Calculated properties

BN (space group P-6m2, #187), neutral vacant nitrogen site (site 2 of 2), 48-atom simulation cell | rev-vdW-DF2 (remark: doubtful: the moment doesn't fit the electron count, so bands are partly filled on this k-mesh) | total spin magnetic moment of the cell: 0.777 Bohr magnetons | maximum site-projected spin moment: 0.076 Bohr magnetons
SiGe (space group Amm2, #38), (010) facet, H-capped slab of thickness 13.9 Å | DFT (LDA) | electron affinity χ: 3.77 eV
MgZnO₂ (space group P3m1, #156), (11-20) facet, 9.9 Å thick film | DFT (LDA) (remark: doubtful: it includes the strain energy of another functional's geometry) | surface energy σ: 1.37 J m⁻²
HfZrO4 (space group Pmmn) | DFT-PBEsol | volume: 11.0 A^3/atom
NbP (space group I4₁md, #109) | DFT-PBEsol | a-axis lattice constant: 3.317 Å | lattice parameter c: 11.30 Å | crystallographic density Dx: 6.617 g/cm³ | ⟨dNN⟩: 2.518 Å | min. internuclear distance: 2.518 Å; vs experiment: a = 3.331, c = 11.365 Å, density = 6.5 g/cm³ (tetragonal, 298 K)
WMo₆ (space group R-3, #148), (11-20) facet, 17.6 Å thick film | DFT (r2SCAN) | electronic density of states near the Fermi level (within about 0.2 eV): 0.618 states/eV per atom
VCo2Sn (space group Fm-3m), Ta substituting for V, 1 in 8 | PW91 | total spin magnetic moment of the cell: 23.99 Bohr magnetons | maximum site-projected spin moment: 1.117 Bohr magnetons
cubic Y₂O₃, neutral vacant yttrium site (site 2 of 2), O-rich limit, 40-atom supercell | DFT (LDA) (remark: doubtful: it includes the strain energy of another functional's geometry) | E_form: 4.51 eV
BaCd₁₁ (space group I4₁/amd, #141), mercury substituting for cadmium (site 2 of 3), 1/22 substitution | vdW-DF-cx (remark: doubtful: it includes the strain energy of another functional's geometry) | substitution energy E_sub: -0.03 eV
VSnS₃Se (space group P2₁/m, #11), free-standing 2D crystal, 2 monolayers | DFT-PBE | electronic density of states near the Fermi level (within about 0.2 eV): 0.474 states/eV per atom | spin polarisation in the vicinity of the Fermi level: 56.78 % | maximum site-projected spin moment: 1.036 Bohr magnetons
Bi₂O₂BrCl (space group Imma, #74) | DFT (r2SCAN) (remark: doubtful: it includes the strain energy of another functional's geometry) | excess enthalpy over a mechanical mixture of P4/nmm BiOBr and P4/nmm BiOCl: 4.636 meV/atom
Mo₃Te₅Se, free-standing 2D crystal | PET-OMat-S (machine-learned potential) | ΔEf: -0.34 eV atom⁻¹